Computed values

(100) ordered Ge0.75Si0.25 surface (C2/m, no. 12), film thickness: 13.0 Å, termination: H by HSE06@PBE → E_vac − E_CBM 3.38 eV
GeBi2Te4, freestanding sheet by PBE (remark: doubtful) → E_vac − E_CBM 4.29 eV
(11-20) InGaBP3 surface (P3m1, no. 156), t_film = 7.5 Å by HSEsol → E_vac − E_CBM 4.02 eV
(10-10) wurtzite CdS surface (P63mc, no. 186), t_film = 3.6 Å by HSE06@PBE → E_vac − E_CBM 3.59 eV; vs experiment: CdS (P63mc): electron affinity 4.8 eV (single crystal, photoemission)
(100) ordered Zr0.5Ti0.5O2 surface (I-4m2, no. 119), t_film = 3.9 Å by PBE → E_vac − E_CBM 3.65 eV
gallium aluminum phosphide GaAl2P3 (P3m1, no. 156), (11-20) surface, t_film = 7.7 Å by revPBE → E_vac − E_CBM 4.11 eV
strontium phosphide Sr3P4 (Fdd2, no. 43), (010) surface, t_film = 4.3 Å by HSE06@PBE → E_vac − E_CBM 1.56 eV
InSb, (110) film, about 12 Å thick by PBE → E_vac − E_CBM 3.89 eV
ordered BiSbSe0.5Te2.5, freestanding sheet by PW91 → E_vac − E_CBM 4.45 eV
indium gallium aluminum nitride InGaAlN3 (Cm, no. 8), (010) surface, t_film = 4.9 Å by HSE06@PBE → E_vac − E_CBM 4.15 eV
GeSb2SeTe3 (R3m, no. 160), freestanding sheet, thickness of 2 layers by r²SCAN+rVV10 (remark: doubtful) → E_vac − E_CBM 5.16 eV
(110) half-Heusler TiNiSn surface, t_film = 8.3 Å by PBEsol → E_vac − E_CBM 4.30 eV
(110) zinc-blende Si0.5Ge0.5 surface (F-43m, no. 216), film thickness: 11.7 Å, termination: H by LDA → E_vac − E_CBM 3.67 eV
lead iodide PbI2 (P42/mnm, no. 136), (001) surface, t_film = 4.7 Å by HSE06@PBE → E_vac − E_CBM 3.30 eV
SnGe2 (P3m1), (11-20) surface, 8.6 Å film, hydrogen-capped by PBEsol → E_vac − E_CBM 3.78 eV
W3S4Se2 (Cm, no. 8), freestanding sheet, thickness of 2 layers by HSE06@PBE (remark: doubtful) → E_vac − E_CBM 3.09 eV
(11-20) ordered Ge0.25Si0.75 surface (R3m, no. 160), film thickness: 11.6 Å, termination: H by HSE06@PBE → E_vac − E_CBM 3.35 eV
HAlSO, freestanding sheet by HSE06@PBE → E_vac − E_CBM 1.78 eV
(001) Si surface (C2/m, no. 12), film thickness: 17.3 Å, termination: H by r2SCAN → E_vac − E_CBM 4.05 eV
ZrSSe (P-3m1, no. 164), freestanding sheet, thickness of 3 layers by revPBE (remark: doubtful) → E_vac − E_CBM 5.65 eV
(001) trirutile MgTa2O6 surface, t_film = 9.2 Å by LDA → E_vac − E_CBM 5.20 eV
3R-MoS2 (R3m), sheet, 4 layers by HSE06@PBE (remark: doubtful) → E_vac − E_CBM 3.84 eV; vs experiment: MoS2 (P63/mmc): electron affinity 4 eV
LaYO3 (P3m1), (11-20) surface, 7.6 Å film by PBEsol → E_vac − E_CBM 1.30 eV
GeSnSSe (R3m), (11-20) surface, 4.0 Å film by LDA → E_vac − E_CBM 3.91 eV
(111) vacancy-ordered double perovskite Rb2SnBr6 surface, t_film = 18.4 Å by r2SCAN → E_vac − E_CBM 4.79 eV
(110) zinc-blende SiC surface, film thickness: 12.3 Å, termination: H by r2SCAN → E_vac − E_CBM 3.06 eV
Sb3GaSe4Te2 (Cm), sheet, 2 layers by LDA (remark: doubtful) → E_vac − E_CBM 4.85 eV
(101) Bi2O2Te surface (I4/mmm, no. 139), t_film = 7.6 Å by PBE → E_vac − E_CBM 3.34 eV
roquesite (CuInS2), (110) surface, t_film = 7.8 Å by PBEsol → E_vac − E_CBM 4.40 eV; vs experiment: CuInS2 (chalcopyrite, I-42d): electron affinity 4.04 eV
orthorhombic GeS, freestanding sheet, thickness of 2 layers by LDA → E_vac − E_CBM 3.76 eV; vs experiment: GeS (Pnma): electron affinity 4.11 eV (photoemission ionisation energy minus band gap)
HfGeO4 (Cmmm), (100) surface, 16.5 Å film by r2SCAN → E_vac − E_CBM 6.48 eV
tantalum oxide Ta2O5 (Pmmn, no. 59), (100) surface, t_film = 9.7 Å by revPBE → E_vac − E_CBM 3.93 eV; vs experiment: Ta2O5 (phase not stated): electron affinity 3.3 eV